Calculated properties

Crystal; Symmetry; Case; Functional; Remark; Result; measured
strontium hydroxide fluoride; Pmn21; -; r2SCAN; -; "modulus of elasticity in shear 21 GPa; tensile modulus 55 GPa"; -
K8Sb2Se; Immm; -; r2SCAN; -; "modulus of elasticity in shear 8 GPa; tensile modulus 20 GPa"; -
diiron trioxide; Ia-3; -; HSE06; -; formation energy from the elements -1.7 eV per atom; Fe2O3 (α, R-3c): formation enthalpy = -824.2 kJ/mol (298 K)
Hf5AgSn3; P63/mcm; -; r2SCAN; -; formation energy from the elements -0.4 eV per atom; -
NaCl-type sodium bromide; -; -; r2SCAN; -; volume 26 A^3/atom; volume = 26.65 Å³/atom (305 K, diffraction)
Cs2AgNbS4; Fddd; -; r2SCAN+rVV10; -; "density 3.89 g/cm^3; energy above the lowest-energy combination of other phases -35 meV per atom; energy of cohesion 4.21 eV per atom"; -
NaAg4F5; I4/m; (310) face; r2SCAN+rVV10; -; E_surf 0.6 J/m2; -
C14 Ti2Ni3Si; -; -; r2SCAN; -; "modulus of elasticity in shear 108 GPa; tensile modulus 273 GPa"; -
Mn6Ni16P7; Fm-3m; -; r2SCAN; -; "density 7.59 g/cm^3; energy above the lowest-energy combination of other phases -29 meV per atom; Fermi-level density of states 0.22 per eV per atom"; -
CuAlSeS; Pmm2; -; r2SCAN+rVV10; -; "density 4.25 g/cm^3; energy above the lowest-energy combination of other phases 20 meV per atom; energy of cohesion 4.25 eV per atom"; -
La8GaSb5; I-4; -; r2SCAN+rVV10; -; net magnetization 0.0 μB/atom; -
Mg6ZnMnO8; P4/mmm; -; PBEsol+DMFT at 600 K, paramagnetic; -; "largest DMFT instantaneous local moment m_inst along the spin quantisation axis 4.83 μB; largest long-lived local moment along one axis in paramagnetic DMFT 4.81 μB; theoretical energy gap of the paramagnetic state from dynamical mean-field theory 2.83 eV"; -
AgCd2AlS4; Pmn21; -; r2SCAN+rVV10; -; net magnetization 0.0 μB/atom; -
Th2B2C3; C2/m; -; r2SCAN; -; formation energy from the elements -0.5 eV per atom; -
K2NiF4-type Ba2ZrO4; -; -; HSE06; -; theoretical smallest direct band-gap energy Eg,dir 4.79 eV; -
BaAs2; Pc; -; HSE06, with r2SCAN's spin-orbit correction; -; theoretical absorber band gap in the cell 0.87 eV; -
Rb4U3O8(AsO4)2; P21/m; -; r2SCAN+rVV10; -; volume 17 A^3/atom; -
Zr4Co4Si7; I4/mmm; (301) face, no spin; r2SCAN; -; work function Φ 4.4 eV; -
NbV2O6; P42/mnm; -; a test of r2SCAN's magnetic order (no splitting calculated); not an altermagnet; average altermagnetic spin splitting (HSE06) 0.000 eV; -
CePt3Si; P4mm; -; r2SCAN; -; formation energy from the elements -1.2 eV per atom; -
SrSiN2; P21/c; -; derived from diffusion Monte Carlo on cohesion (with LDA's fixed nodes) and from the RPA on formation and cohesion (on r2SCAN's orbitals); -; RPA underbinding in the cohesive energy 0.21 eV per atom; -
Hf3Ge2; P4/mbm; -; r2SCAN; -; bulk modulus B 143 GPa; -
TaVMo; Imma; (010) face; r2SCAN; -; E_surf 3.2 J/m2; -
Na2LiCu(CO3)(PO4); P21/m; -; r2SCAN+U; -; "density 3.14 g/cm^3; energy above the lowest-energy combination of other phases 10 meV per atom"; -